First-principles data

Task: estimate the r2SCAN result for cubic Nb$_3$Ru [Pm-3n] (remark: doubtful).
Answer: DOS within ~0.4 eV of E$_F$ 0.670 states/eV per atom

Task: estimate the PBEsol+SOC result for CoO [Cmc21].
Answer: DOS within ~0.4 eV of E$_F$ 0.847 states/eV per atom, maximum spin magnetic moment on a single atom 1.942 μB and maximum absolute local orbital moment 0.119 μB
In the lab, CoO (Fm-3m) shows an ordered moment of 3.98 μB (for Co).

Task: estimate the BLYP result for orthorhombic ScCoIr$_2$B$_2$ [Cccm] (+1% biaxial strain parallel to (010)).
Answer: DOS within ~0.4 eV of E$_F$ 0.472 states/eV per atom

Task: estimate the AM05 result for tetragonal LiAu (lithium auride) [P4/nmm] (superlattice period 2 + 2).
Answer: DOS within ~0.4 eV of E$_F$ 0.209 states/eV per atom

Task: estimate the r²SCAN+SOC result for orthorhombic BaZrAu$_2$Ga$_2$ [Amm2].
Answer: DOS within ~0.4 eV of E$_F$ 0.370 states/eV per atom

Task: estimate the LDA result for monoclinic HfV$_3$S$_3$Se$_5$ [Pm] (in the HfPt$_3$S$_3$Se$_5$ lattice).
Answer: DOS within ~0.4 eV of E$_F$ 0.748 states/eV per atom, spin polarisation near the Fermi level 58.77 % and maximum spin magnetic moment on a single atom 1.176 μB

Q: What does r2SCAN give for cubic Mg$_4$Au$_4$GaHg$_3$ [P-43m] (remark: doubtful)?
A: The DOS within ~0.4 eV of E$_F$ is 0.409 states/eV per atom.

Q: What does r2SCAN give for monoclinic Sr$_3$Ca$_3$Co$_2$CuAl$_3$ [Cm]?
A: The DOS within ~0.4 eV of E$_F$ is 0.824 states/eV per atom, the highest phonon frequency at q = 0 for the cell used in the calculation is 319.0 1/cm and the enthalpy of mixing ΔH$_{mix}$ from the R3m end members SrCaCuAl and SrCaCoAl is -2.586 meV atom⁻¹.

Task: estimate the LDA result for triclinic As$_2$SO [P-1].
Answer: DOS within ~0.4 eV of E$_F$ 0.185 states/eV per atom, G$_H$ 16.82 GPa, VRH-averaged elastic modulus E 43.82 GPa, highest phonon frequency at q = 0 for the cell used in the calculation 525.7 1/cm and polycrystalline Poisson's ratio ν (Hill average) 0.302

Q: What does HSE06 give for orthorhombic TiGeTe$_4$ [P2$_1$2$_1$2]?
A: The DOS within ~0.4 eV of E$_F$ is 0.359 states/eV per atom.

Task: estimate the HISS result for tetragonal Ta$_3$Se$_2$ [I4/mmm].
Answer: DOS within ~0.4 eV of E$_F$ 0.384 states/eV per atom

Task: estimate the r2SCAN result for monoclinic GdLaON [P2/m].
Answer: DOS within ~0.4 eV of E$_F$ 0.276 states/eV per atom, spin polarisation near the Fermi level -5.59 %, G$_H$ 84.48 GPa, VRH-averaged elastic modulus E 212.1 GPa, highest phonon frequency at q = 0 for the cell used in the calculation 450.9 1/cm and maximum spin magnetic moment on a single atom 6.960 μB